PBE0@PBE predicts that a sheet of 2H-WS2 in P63/mmc (5 layers) has a theoretical energy band gap of 2.3 eV. In experiments on WS2 (monolayer, P63/mmc), the band gap is 2.41 eV (monolayer, 20 K, reflectance contrast spectroscopy).
PBE gives Ag in Fm-3m a mean carrier speed at the Fermi energy of 14.36 10⁵ m/s.
SevenNet-0+D3(BJ) (machine-learned potential) predicts that Sc2GaAlO6 in R3 has a G_Hill of 82.36 GPa, an E_VRH of 215.3 GPa, an elastic stiffness c11 of 333.2 GPa, an elastic stiffness c12 of 166.3 GPa, an elastic stiffness c13 of 115.7 GPa and an elastic stiffness c33 of 248.2 GPa.
LDA predicts that a (1 1 0)-oriented surface of chalcopyrite AgGaS2 (d_slab = 7.9 Å) has a VBM depth below vacuum of 6.1 eV.
PET-OMat-S (machine-learned potential) gives Ta3Nb4W in Pmmm an atomic volume of 18 Å3/atom.
PBEsol gives a neutral phosphorus-site vacancy in wurtzite BP (48 atoms per supercell) an average outward displacement of the defect's nearest neighbors of 0.077 Å and a maximum displacement of a host atom from its unrelaxed position of 0.114 Å.
PBE gives neutral zinc on the germanium site in CaCdZn4Ge2 in R-3m (32 atoms per supercell) an average outward displacement of the defect's nearest neighbors of 0.120 Å and a maximum displacement of a host atom from its unrelaxed position of 0.405 Å.
PBE gives the (100) surface of GeSi5 in Imm2 (3.9 Å film, hydrogen-capped) a film thickness t between the outermost non-hydrogen atom centers of 1.944 Å and a minimum interatomic distance excluding H atoms of 2.351 Å.